First-principles data

With DFT (PBEsol), we obtain for LiZnPO₄ (space group I4̄) a C13 of 59.47 GPa, a C33 of 93.52 GPa, a C44 of 40.52 GPa, a Poisson's ratio (Voigt–Reuss–Hill average) of 0.315, a longitudinal sound speed in the polycrystalline material of 5.565 km/s and a polycrystalline shear wave velocity of 2.893 km/s. With PET-OMAD-S (machine-learned potential), we obtain for GeSn₂Se₂Te (space group P3m1) a modulus of rigidity (Hill average) of 20.20 GPa, a VRH Young's modulus of 52.14 GPa, a C11 of 76.68 GPa, a C12 of 22.67 GPa, a C13 of 33.18 GPa and a C33 of 47.43 GPa. With DFT (PBEsol), we obtain for Rb₂GeF₄Br₂ (space group I4/mmm) (+2.25% biaxial strain parallel to (100), zero out-of-plane strain) a static relative permittivity of 5.3. With DFT (PBEsol), we obtain for Ru₃RhAl₄ (space group Pmmm) a V/N of 13.2 Å³ per atom. Calculations on MgHf2C (space group R3m) with DFT (PBEsol) yield a mean ρ_0 × λ over crystal directions of 15.43 10⁻¹⁶ Ω m², a basal-plane resistivity scaling figure of merit (ρ_0λ) of 13.15 10⁻¹⁶ Ω m², a ρλ along the c-axis of 23.62 10⁻¹⁶ Ω m² and a Poisson's ratio (Voigt–Reuss–Hill average) of 0.350. Calculations on CaSnSeTe (space group Pmm2) with r2SCAN meta-GGA yield a V/N of 30.6 Å³ per atom. Calculations on TaWGe₂ (space group Pm) with DFT-LDA yield a DOS near E_F (about ±0.2 eV) of 0.521 states/eV per atom and an average Fermi velocity of 5.020 10⁵ m/s. Experiment gives NiGe (Pnma) a volume of 13.40 Å³/atom (diffraction). With SevenNet-0 (machine-learned potential), we obtain for NiGe (space group P2₁3) a V/N of 13.0 Å³ per atom.